DFT results

crystal	symmetry	system	theory	remark	result	measured
Pb6S5Se	P2/m, monoclinic	In substituting for Pb (In_Pb) (site 1 of 4), 1/12 substitution	DFT (r2SCAN)	-	lattice parameter a 7.339 angstrom; cell parameter along the b axis 4.231 angstrom; c-axis length 10.31 angstrom; mean dopant–neighbour distance over the 6 closest atoms 2.801 angstrom; change in average atomic volume -1.511 %	-
HfTeS2	-	sheet	DFT (LDA)	-	workfunction 4.78 eV	-
rock-salt CsI	-	Br substituting for I (Br_I), 1/16 substitution	SevenNet-l3i5 (machine-learned potential)	-	substitutional energy -0.42 eV	-
scandium gallium aluminum nitride Sc2GaAlN4	I-4, tetragonal	neutral Ga vacancy defect (Vac_Ga), periodic cell with 32 atoms	DFT (PBE)	-	maximum local spin moment 0.272 μ_B	-
WMo2 intermetallic	-	(001)-cut slab, ≈13-Å-thick layer, film plane {110} in the underlying cubic frame	DFT (PBE)	-	workfunction 4.54 eV	-
TiAl	C2/m	(010) surface, 13.2 Å film	DFT (r2SCAN)	-	surface energy per unit area 2.01 J/m²	-
Mo3SeS5	-	Br substituting for S (site 1 of 3) in a sheet, 5% Br	DFT (PBE)	doubtful	workfunction 3.94 eV	-
Rh3AgCu4 intermetallic	P3m1, trigonal	-	PET-OMat-S (machine-learned potential)	-	stiffness matrix element C44 46.97 GPa; Poisson's ratio (Hill) 0.327	-
zirconium tin oxide ZrSnO4	I4_1/a, tetragonal	-	DFT (PBE)	-	E_form -2.44 eV atom⁻¹	-
bismuth gold oxide BiAuO3	Ama2, orthorhombic	-	DFT (PBEsol)	-	hole conductivity effective mass (directional harmonic mean) 0.908 m₀	-
MgSiAsP	I2_12_12_1, orthorhombic	-	DFT (LDA)	-	hole conductivity effective mass (directional harmonic mean) 0.275 m₀	-
B3NP2(100) surface	Imm2, orthorhombic	d_slab = 6.0 Å	hybrid DFT (HSE06)	-	ionization energy 6.10 eV	-
Ga3AlP3As(11-20) surface	R3m, rhombohedral	d_slab = 5.8 Å	SevenNet-0 (machine-learned potential)	-	surface energy per unit area 0.70 J/m²	-
4H-Ge(0001) surface	P6_3/mmc, hexagonal	6.7 Å film with H-terminated surfaces	DFT (LDA)	-	ionization energy 4.17 eV	-
Zr2Rh intermetallic	I4/mcm, tetragonal	Au substituting for Rh (Au_Rh), 1/8 substitution	MACE-MPA-0 (machine-learned potential)	-	substitutional energy 0.61 eV	-
TiSiO4	Cmmm	(100) surface, 6.3 Å film	DFT (PBE)	-	electron affinity 4.67 eV	-
CaCu5-type YNi5	-	neutral Ni vacancy defect (Vac_Ni) (8-fold site), 36-atom cell, Ni-rich growth conditions	SevenNet-0 (machine-learned potential)	-	E_f 1.44 eV	-
TlBi2 intermetallic	P6/mmm, hexagonal	-	rSCAN	-	density of electronic states g(E) within roughly 0.4 eV on either side of the Fermi level 0.409 states/eV per atom	-
Li2PdP2O7	Imma, orthorhombic	-	DFT (PBE)	-	lattice parameter a 6.501 angstrom; cell parameter along the b axis 13.17 angstrom; c-axis length 7.320 angstrom	a = 7.495, b = 12.586, c = 5.812 Å (diffraction, on the paper's own axes)
2H-WS2	P6_3/mmc, hexagonal	2D form, layer count 5	rev-vdW-DF2	-	electron affinity 4.28 eV	WS2 (R3m): electron affinity 3.62 eV (film, 1 layer, inverse photoemission with UPS)
MnFeTe2	P-3m1	-	RPBE	doubtful	density of electronic states g(E) within roughly 0.2 eV on either side of the Fermi level 0.442 states/eV per atom; electron spin polarization in an energy window around E_F 47.20 %	-
lithium titanium oxide LiTiO2	-	(001)-cut slab, about 8 Å thick, with nickel in place of the outermost titanium	HSEsol	-	maximum local spin moment 1.705 μ_B	-
zirconium titanium sulfide ZrTiS4	P2_12_12, orthorhombic	-	GFN1-xTB (tight binding)	-	shear modulus (VRH average) 37.86 GPa; VRH Young's modulus 97.37 GPa	-
Al4PAsSb2	P1	neutral P vacancy, 32-atom cell	DFT (r2SCAN)	doubtful	computed largest gap near E_F 0.516 eV	-